First-principles data

At the PBEsol level, U<sub>2</sub>O<sub>2</sub>Te [I4/mmm] (remark: doubtful) shows a density of states within about 0.2 eV of the Fermi level of 1.729 states/eV per atom and a spin polarisation near the Fermi level of 94.90 %.
Experimentally, Nd2CuO4 (I4/mmm) has an ordered moment of 1.3 μB (for Nd, roughly, at 0.4 K, by neutron scattering, on a single crystal). According to N12, Nd2CuO4 [I4/mmm] has a density of states within about 0.2 eV of the Fermi level of 1.283 states/eV per atom, a spin polarisation near the Fermi level of 93.57 % and a largest spin moment on one atom of 2.828 μB.